{"compound": "SnCu4S4", "space_group": "P21/c, #14", "method": "DFT (r2SCAN)", "V/N [Å³/atom]": 18.6, "lab value": "volume = 18.66 Å³/atom (170 K, diffraction)"}
{"compound": "GaMo2Ti3", "space_group": "Cmmm, #65", "method": "DFT (r2SCAN)", "V/N [Å³/atom]": 15.8}
{"compound": "Rh4SrSi4", "space_group": "P42/nmc, #137", "method": "DFT (r2SCAN)", "V/N [Å³/atom]": 15.9}
{"compound": "AlCrHf2", "space_group": "P4/mmm, #123", "method": "DFT (r2SCAN)", "V/N [Å³/atom]": 17.7}